Calculated properties

Compound	Symmetry	Case	Theory	Remark	Result	experiment
CeNaP2Se6	P2_1/c	-	optB88-vdW	-	calculated minimum direct band gap 0.30 eV	-
rock-salt zirconium carbide	-	-	DFT-r2SCAN	-	volume per atom 13 Å^3/atom	volume 12.98 Å³/atom (298 K, diffraction)
9R-barium ruthenate	-	-	r2SCANh	-	volume per atom 14 Å^3/atom	volume 13.78 Å³/atom (diffraction)
rock-salt potassium bromide	Fm-3m	-	r2SCAN+D4	-	volume per atom 36 Å^3/atom	volume 35.94 Å³/atom (diffraction)
FeCaSi2O6 hedenbergite	-	-	DFT-PBEsol	-	Fe spin magnetic moment ms 3.37 Bohr magnetons	-
spinel cadmium chromium selenide	Fd-3m	-	r2SCAN0	-	unit cell dimension a 10.788 Å	a = 10.721 Å (spinel)
TiBe12	I4/mmm	-	MS2	-	second-order elastic constant C33 311 GPa; second-order elastic constant C44 133 GPa; second-order elastic constant C66 119 GPa	-
Ru2CeSi2	I4/mmm	-	rev-vdW-DF2	-	volume per atom 17 Å^3/atom	volume 17.15 Å³/atom (diffraction)
potassium ferrite	Pbca	-	vdW-DF2	-	ΔHf -1.9 eV per atom	formation enthalpy -1.79 eV/atom (298 K, thermochemical tables)
In2BP3O12	P63/m	-	rVV10	-	unit cell dimension a 8.244 Å; cell parameter along the c axis 7.858 Å	a = 8.17, c = 7.737 Å (293 K, diffraction)
θ-copper dialuminide	-	-	PBE+D3	-	orientation-averaged shear modulus G 44.5 GPa; isotropic Young's modulus 118 GPa; Poisson coefficient ν in the isotropic approximation 0.325; second-order elastic constant C11 190 GPa; second-order elastic constant C12 83.0 GPa; second-order elastic constant C13 65.1 GPa	shear modulus 41.4 GPa (4.2 K, ultrasonic pulse-echo), Young's modulus 103 GPa, Poisson's ratio 0.34
Mo2N	I41/amd	-	revPBE+D3	-	ΔHf -0.3 eV per atom	formation enthalpy -81.89 kJ/mol (powder, 298 K, combustion calorimetry)
tin selenohypodiphosphate	P2_1/c	-	DFT-PBE	-	unit cell dimension a 6.959 Å; b-axis length 7.875 Å; cell parameter along the c axis 12.017 Å; crystallographic angle β 124.26 deg	a = 6.81, b = 7.679, c = 11.706 Å (diffraction structure determination, on the paper's own axes)
zircon-type thulium phosphate	-	-	revPBE	the highest of several in any direction	longitudinal-optical (LO) phonon frequency at the Brillouin zone center 1129 1/cm	-
titanium dibromide	P-3m1	-	DFT-PBEsol	it relaxed far from the starting structure	Ti spin magnetic moment ms 0.66 Bohr magnetons	-
antimony pentoxide	C2/c	-	DFT-PBEsol	-	unit cell dimension a 12.728 Å; b-axis length 4.832 Å; cell parameter along the c axis 5.464 Å; crystallographic angle β 103.69 deg	a = 12.65, b = 4.78, c = 5.42 Å (powder, X-ray diffraction, on the paper's own axes)
VCuRb2S4	Fddd	lattice parameters and atomic positions from r2SCAN+rVV10	PBEsol-1/2	-	calculated minimum direct band gap 1.98 eV	-
beryllium telluride	F-43m	-	OFR2	-	second-order elastic constant C33 97.9 GPa; second-order elastic constant C44 49.4 GPa; second-order elastic constant C66 49.4 GPa	-
Na2SO3	P-3	-	DFT-HSE06	-	unit cell dimension a 5.473 Å; cell parameter along the c axis 6.148 Å	a = 5.44, c = 6.13 Å (G3_2)
chromium(III) fluoride	R-3c	-	r2SCANh	-	calculated minimum direct band gap 4.60 eV	-
matlockite-type barium fluorochloride	P4/nmm	-	vdW-DF3-opt2	-	orientation-averaged shear modulus G 21.2 GPa; isotropic Young's modulus 55.5 GPa; Poisson coefficient ν in the isotropic approximation 0.308; second-order elastic constant C11 78.0 GPa; second-order elastic constant C12 27.9 GPa; second-order elastic constant C13 38.3 GPa	C11 71.9 GPa (sound velocities), C12 28.2 GPa (sound velocities), C13 31.9 GPa (sound velocities)
Heusler SnCuRh2	Fm-3m	using the r²SCAN-relaxed structure	RPA	-	E_coh 4.90 eV per atom	-
rock-salt calcium selenide	Fm-3m	lattice parameters and atomic positions from r2SCAN+rVV10	DFT-HSE06	-	calculated minimum direct band gap 4.01 eV	smallest direct gap 4.9 eV
NaCl-type sodium iodide	-	-	DFT-r2SCAN	-	static dielectric constant ε0 7	static permittivity 7.3 (single crystal, 293 K, at 1 kHz)
rhombohedral bismuth triiodide	R-3	-	optB88-vdW	-	calculated minimum direct band gap 2.32 eV	smallest direct gap 1.96 eV (single crystal, spectroscopic ellipsometry)
AgPdI3O9	P-1	-	HSE06, corrected for spin-orbit coupling	it relaxed far from the starting structure	calculated bandgap 3.4 eV	-
AuCu3-type Pd3La	-	-	DFT-r2SCAN	-	unit cell dimension a 4.202 Å	a = 4.233 Å (ordered Cu3Au type)
CdCl2-type CoCl2	R-3m	-	RPBE	it relaxed far from the starting structure	unit cell dimension a 3.631 Å; cell parameter along the c axis 21.521 Å	a = 3.56, c = 17.44 Å (C19)
AgGdGe	P-62m	-	DFT-r2SCAN	-	ΔHf -0.7 eV per atom	-
Mn2BaSb2	I4/mmm	-	r2SCAN+D4	in its own antiferromagnetic order	magnetic moment per atom 0.0 Bohr magnetons per atom	-
γ(H)-MoBi2O6	-	-	RPBE	it relaxed far from the starting structure	static dielectric constant ε0 23	-
europium diselenide	I4/mcm	-	HSEsol	-	Eu spin magnetic moment ms 6.91 Bohr magnetons	-